Simulation summary

r2SCAN gives substitutional bismuth on the silicon site (BiSi) (next to 3 Mo, 5 Si and 2 W) in ordered W0.5Mo0.5Si2 (P21/m, no. 11) (doped with 6.25% bismuth) a lattice parameter a of 4.584 Å, a cell length b of 4.599 Å, a c-axis length of 7.963 Å, an avg. dopant–NN distance (10 neighbors) of 2.757 Å and a relative change in volume per atom of 4.347 %.
PBE+D3(BJ) predicts that substitutional sulfur on the selenium site (SSe) (site 2 of 5) in ordered MoSe1.25Te0.75 (P3m1, no. 156) (1 out of 15) has a lattice parameter a of 3.352 Å, a c-axis length of 26.09 Å, an avg. dopant–NN distance (3 neighbors) of 2.405 Å and a relative change in volume per atom of -0.524 %.
PBEsol predicts that ordered In0.5Ga0.5P (R3m, no. 160) has a lattice parameter a of 3.996 Å and a c-axis length of 39.34 Å.
r2SCAN predicts that Cu substituting for Ta in Be2Ta (Fd-3m) (1 in 8) has a lattice parameter a of 6.448 Å, an avg. dopant–NN distance (16 neighbors) of 2.714 Å and a relative change in volume per atom of -2.808 %.
Measurements on ZrBr3 (P63/mcm) find a = 6.728, c = 6.299 Å. PBE+D3(BJ) predicts that ZrBr3 (P63/mcm, no. 193) has a lattice parameter a of 6.722 Å and a c-axis length of 6.177 Å.
PBEsol gives substitutional germanium on the antimony site (GeSb) in FeSc6Sb2 (P-62m, no. 189) (1 out of 6) a lattice parameter a of 7.508 Å, a c-axis length of 3.842 Å, an avg. dopant–NN distance (9 neighbors) of 2.915 Å and a relative change in volume per atom of -1.355 %.
PBE predicts that Al2Cu2AgNi (P4mm, no. 99) has a lattice parameter a of 3.039 Å and a c-axis length of 8.779 Å.
PBEsol predicts that substitutional germanium on the silicon site (GeSi) (12-fold site) in TiSi2 (C2/c, no. 15) (1 out of 20) has a lattice parameter a of 3.526 Å, a cell length b of 13.40 Å, a c-axis length of 3.568 Å, an avg. dopant–NN distance (12 neighbors) of 2.773 Å and a relative change in volume per atom of 0.606 %.
PBE gives Cd substituting for Li in Li2MnCoAs2 (P-4m2) (1 in 8) (remark: doubtful) a lattice parameter a of 3.840 Å, a c-axis length of 6.269 Å, an avg. dopant–NN distance (9 neighbors) of 2.853 Å and a relative change in volume per atom of 2.388 %.
PBE+D3(BJ) gives substitutional sulfur on the phosphorus site (SP) in Al2NP (R3m, no. 160) (doped with 25% sulfur) a lattice parameter a of 3.415 Å, a c-axis length of 17.41 Å, an avg. dopant–NN distance (4 neighbors) of 2.311 Å and a relative change in volume per atom of -1.328 %.
r2SCAN predicts that substitutional carbon on the nitrogen site (CN) (next to 2 In and 4 Sc) in ordered Sc0.75In0.25N (I4/mmm, no. 139) (doped with 6.25% carbon) has a lattice parameter a of 4.545 Å, a c-axis length of 9.197 Å, an avg. dopant–NN distance (6 neighbors) of 2.289 Å and a relative change in volume per atom of 0.698 %.
r2SCAN gives TaWO4 (Cmmm) a lattice parameter a of 7.015 Å, a cell length b of 7.055 Å and a c-axis length of 2.756 Å.
r2SCAN predicts that ZnMgSiO4 (Imma, no. 74) has a lattice parameter a of 5.617 Å, a cell length b of 5.757 Å and a c-axis length of 8.475 Å.
rev-vdW-DF2 gives substitutional iron on the platinum site (FePt) (site 4 of 4) in ordered PtS0.75Se1.25 (P3m1, no. 156) (1 out of 12) a lattice parameter a of 3.691 Å, a c-axis length of 19.59 Å, an avg. dopant–NN distance (6 neighbors) of 2.400 Å and a relative change in volume per atom of -2.167 %.
PBEsol gives a (100) surface slab of VO2 (around 9 Å in thickness) a lattice parameter a of 2.802 Å, a cell length b of 4.536 Å, a mean nearest-neighbour distance of 1.825 Å and a thickness between the outermost atoms of 8.752 Å.
PBEsol predicts that substitutional phosphorus on the oxygen site (PO) (next to 1 Pd) in PdBa2O3 (Immm, no. 71) (1 out of 15) has a lattice parameter a of 3.899 Å, a cell length b of 4.098 Å, a c-axis length of 13.43 Å, a mean separation between the doped site and its nearest neighbour (NN) of 2.212 Å and a relative change in volume per atom of 3.999 %.
PBE gives Ca4Ag2PbBi (R-3m) a lattice parameter a of 5.402 Å and a c-axis length of 26.55 Å.
PBEsol predicts that substitutional gold on the palladium site (AuPd) (site 2 of 3) in PdSe (P42/m, no. 84) (1 out of 16) has a lattice parameter a of 6.732 Å, a c-axis length of 6.917 Å, an avg. dopant–NN distance (4 neighbors) of 2.495 Å and a relative change in volume per atom of 0.625 %.
PBEsol predicts that Ge substituting for Ga in zinc-blende GaSb (F-43m) (12.5% Ge) has a lattice parameter a of 6.148 Å, an avg. dopant–NN distance (4 neighbors) of 2.713 Å and a relative change in volume per atom of 1.693 %.
PBEsol gives FeCoB2 (Pmc21) a lattice parameter a of 3.007 Å, a cell length b of 3.918 Å, a c-axis length of 5.216 Å, a crystallographic density D_x of 7.371 g/cm³, a mean nearest-neighbour distance of 1.953 Å and a shortest interatomic distance d_min of 1.823 Å.
PBEsol predicts that Fe2Mn (P-3m1, no. 164) has a lattice parameter a of 3.942 Å, a c-axis length of 2.382 Å, a crystallographic density D_x of 8.633 g/cm³, a mean nearest-neighbour distance of 2.382 Å and a shortest interatomic distance d_min of 2.382 Å.
r2SCAN predicts that ordered PbS0.5Se0.5 (Cm, no. 8) has a lattice parameter a of 16.97 Å, a cell length b of 4.193 Å, a c-axis length of 10.58 Å, a crystallographic density D_x of 7.472 g/cm³, a mean nearest-neighbour distance of 2.867 Å and a β (conventional cell) of 111.5 degrees.
PBEsol predicts that ZrOSe (P213, no. 198) has a lattice parameter a of 5.795 Å, a crystallographic density D_x of 6.354 g/cm³, a mean nearest-neighbour distance of 2.287 Å and a shortest interatomic distance d_min of 2.098 Å.
PBE gives Cd substituting for In (next to 3 As and 1 P) in In2PAs (R3m) (under +3% of biaxial strain in the (0001) plane ({111} on the underlying cubic axes), 1 in 14) a lattice parameter a of 4.412 Å, a c-axis length of 20.75 Å, an avg. dopant–NN distance (4 neighbors) of 2.666 Å and a relative change in volume per atom of 0.185 %.
Measurements on ZrBa2O4 (I4/mmm) find a = 4.205, c = 13.587 Å (diffraction). PBEsol gives Ruddlesden-Popper ZrBa2O4 (I4/mmm, no. 139) a lattice parameter a of 4.175 Å, a c-axis length of 13.39 Å, a crystallographic density D_x of 6.117 g/cm³, a mean nearest-neighbour distance of 2.245 Å and a shortest interatomic distance d_min of 2.088 Å.
PBEsol predicts that ordered In0.2Ga0.4Al0.4As (R3m, no. 160) has a lattice parameter a of 4.069 Å, a c-axis length of 49.92 Å, a crystallographic density D_x of 4.753 g/cm³, a mean nearest-neighbour distance of 2.469 Å and a shortest interatomic distance d_min of 2.439 Å.
PBE+D3(BJ) gives BiSbSe3 (R3m, no. 160) a lattice parameter a of 4.085 Å, a c-axis length of 28.23 Å, a crystallographic density D_x of 6.932 g/cm³, a mean nearest-neighbour distance of 2.865 Å and an average interlayer spacing of 9.410 Å.
PBEsol gives ordered Cd0.75Hg0.25S0.75Se0.25 (P3m1, no. 156) a lattice parameter a of 4.184 Å and a c-axis length of 13.63 Å.
PBE predicts that substitutional silicon on the phosphorus site (SiP) (site 1 of 2) in a sheet of AgP2BiS6 (1 out of 6) has a lattice parameter a of 6.464 Å, a thickness between the outermost atoms of 3.797 Å, an avg. dopant–NN distance (4 neighbors) of 2.166 Å and an areal strain based on area per atom of 0.069 %.
PBE predicts that ordered Cd0.5Zn0.5S0.5Se0.5 (P3m1, no. 156) has a lattice parameter a of 4.106 Å and a c-axis length of 13.59 Å.
PBE+D3(BJ) gives substitutional bromine on the sulfur site (BrS) in ordered In0.5Ga0.5S0.25Se0.75 (P3m1, no. 156) (1 out of 4) a lattice parameter a of 3.894 Å, a c-axis length of 16.21 Å, an avg. dopant–NN distance (3 neighbors) of 2.778 Å and a relative change in volume per atom of 1.878 %.
r2SCAN+D3(BJ) gives ordered NbWS0.5Se3.5 (Pm, no. 6) a lattice parameter a of 5.820 Å, a cell length b of 3.358 Å, a c-axis length of 12.87 Å, a crystallographic density D_x of 7.518 g/cm³, a mean nearest-neighbour distance of 2.528 Å and a β (conventional cell) of 90.12 degrees.